Simulation summary

Ga2CS (space group I-42d), using the Al2CS cell parameters; r²SCAN; computed smallest direct gap: 1.983 eV
fluorite CaF2, -1.5% uniaxial deformation along [111]; HSE12s; computed smallest direct gap: 10.23 eV; vs lab value: unstrained CaF2 (Fm-3m): smallest direct gap = 12.1 eV (far-UV reflectance)
BaSrZr2O6 (space group Imm2), using the BaSrPb2O6 cell parameters; HSE; computed smallest direct gap: 4.887 eV
Lu4InGaN6 (space group P2/m); rev-vdW-DF2; computed smallest direct gap: 0.986 eV
ordered In0.25Al0.75As (space group P3m1); TASK; computed smallest direct gap: 2.310 eV
CsSrCO3F (space group P-6m2), (11-20) plane strained biaxially by +0.75%; GAM; computed smallest direct gap: 4.057 eV
Zn2SnSeS3 (space group Cm); HSE; computed smallest direct gap: 2.599 eV
Na2O (space group P42/mnm); PBEsol+D3(BJ); computed smallest direct gap: 1.090 eV
Ba2SeH2 (space group P-3m1); LDA; computed smallest direct gap: 1.959 eV
TlS3Cl (space group R3m); HSE; computed smallest direct gap: 2.937 eV
Cd3Hg2Zn3S8 (space group P3m1), at 1.5 GPa; RS-DDH; computed smallest direct gap: 1.746 eV
InGaS3 (space group Cmc21), uniaxially strained by -3% along [100], zero transverse strain; r²SCAN+D3(BJ); computed smallest direct gap: 2.542 eV; vs lab value: unstrained InGaS3 (P61): band gap = 2.73 eV (imaging spectroscopic ellipsometry)
Ga3AlN4 (space group I-42m), -1.5% uniaxial strain along [001]; HSE; computed smallest direct gap: 3.638 eV; vs lab value: Ga3AlN4 (alloy, P63mc): band gap = 3.95 eV (film, 106 nm, 300 K, spectroscopic ellipsometry)
RbHS (space group Cmcm); mBJ; computed smallest direct gap: 5.262 eV
In2Al5P7 (space group I-4m2), on the lattice of In2Al5As7; r²SCAN; computed smallest direct gap: 1.886 eV
SrAg2SiSTe3 (space group Cm), on the lattice of BaAg2SiSTe3; BEEF-vdW; computed smallest direct gap: 1.021 eV
SrO (space group P63mc); EV93; computed smallest direct gap: 3.798 eV; vs lab value: SrO (Fm-3m): smallest direct gap = 5.79 eV (at X, at an unstated temperature, by optical measurements, on a single crystal)
GaSb2O4Br (space group P4/mmm), using the InSb2O4Br cell parameters; M11; computed smallest direct gap: 7.042 eV; median energy of the optical transitions: 11.36 eV
Cu4TiS4 (space group I-42m); r²SCAN; computed smallest direct gap: 1.885 eV
LuZnPO (space group R-3m), -0.8% uniaxial deformation along [1-100]; TASK; computed smallest direct gap: 2.116 eV
Li4CuNI2 (space group Immm); DD-PBE0; computed smallest direct gap: 2.984 eV
chalcopyrite AgInTe2; r²SCAN+rVV10; computed smallest direct gap: 0.560 eV; vs lab value: smallest direct gap = 1.12 eV (300 K, absorption)
MgGa2SiN4 (space group Pmm2); HSE; computed smallest direct gap: 2.950 eV
ordered Al0.5In0.5O (space group I4mm), -2% uniaxial deformation along [110]; HSE; computed smallest direct gap: 3.700 eV
CaGa2As2O7 (space group R32); DD-RSH-CAM; computed smallest direct gap: 7.219 eV
CdGaAsS (space group R3m); GGA-PBEsol; computed smallest direct gap: 0.512 eV
K2NaAuO (space group P4/mmm); HSE; computed smallest direct gap: 1.891 eV
chalcopyrite CuBS2, uniaxially strained by +4.5% along [001], zero transverse strain; DD-RSH-CAM; computed smallest direct gap: 3.421 eV; vs lab value: unstrained CuBS2 (I-42d): band gap = 3.61 eV (powder, UV-Vis diffuse reflectance)
ordered Ga0.4Al0.6N (space group Imm2); HSE; computed smallest direct gap: 4.412 eV; vs lab value: Ga0.4Al0.6N (alloy, wurtzite, P63mc): band gap = 4.72 eV (film, 295 K, optical transmission)
WOCl4 (space group P-1); r²SCAN+D3(BJ); computed smallest direct gap: 2.187 eV
N (space group P42/mnm), at 1 GPa; v2-sregTM; computed smallest direct gap: 7.059 eV; vs lab value: N2 (Pa-3): optical gap = 8.5 eV (film, 6 K, VUV absorption)
Pb4ZnS3Se2 (space group I4mm), using the Pb4CdS3Se2 cell parameters; LDA (remark: doubtful: the gap is so narrow that the bands may be crossed or inverted); computed smallest direct gap: 0.690 eV